{"formula": "ZrWO5", "sg": "I4mm", "case": "at the lattice parameters of TiWO5", "xc": "GGA-PBE", "calculated smallest direct gap [eV]": 1.588}
{"formula": "AsGa4AlN6", "sg": "P3m1", "xc": "GGA-PBE", "calculated smallest direct gap [eV]": 0.804}
{"formula": "Be4TeO7", "sg": "F-43m", "case": "at 3 GPa", "xc": "LDA", "calculated smallest direct gap [eV]": 1.102}
{"formula": "KYSn2O6", "sg": "I-42m", "xc": "AM05", "calculated smallest direct gap [eV]": 1.585}
{"formula": "Hf3ZrSe8", "sg": "P2/m", "xc": "LDA", "remark": "doubtful: the gap is so narrow that the bands may be crossed or inverted", "calculated smallest direct gap [eV]": 0.323}
{"formula": "Nb2O5", "sg": "Pbam", "case": "-0.5% uniaxial strain along [010]", "measured": "unstrained Nb2O5 (orthorhombic T-phase, Pbam): band gap = 3.42 eV (powder, UV-vis spectroscopy)", "xc": "r²SCAN", "calculated smallest direct gap [eV]": 3.048}
{"formula": "BiSb3Se3Te3", "sg": "R3m", "case": "-0.75% biaxial strain in the (001) plane", "xc": "HSEsol", "calculated smallest direct gap [eV]": 0.249}
{"formula": "Li4AuCuSb2", "sg": "R3m", "case": "+2% biaxial strain parallel to (0001)", "xc": "mBJ", "calculated smallest direct gap [eV]": 0.230}
{"formula": "Sc2SeTe2", "case": "atomically thin sheet", "xc": "HSEsol", "calculated smallest direct gap [eV]": 1.623}
{"formula": "GaAl5P6", "sg": "Cm", "case": "+3% biaxial strain in the (100) plane, other dimensions held", "xc": "GLLB-SC", "calculated smallest direct gap [eV]": 2.939}
{"formula": "MgGeN2", "sg": "R3m", "measured": "MgGeN2 (Pna21): band gap = 4.28 eV (film, optical transmittance)", "xc": "revPBE+D3(BJ)", "calculated smallest direct gap [eV]": 0.338}
{"formula": "NaTaSe3", "sg": "R3c", "xc": "BLYP", "calculated smallest direct gap [eV]": 0.682}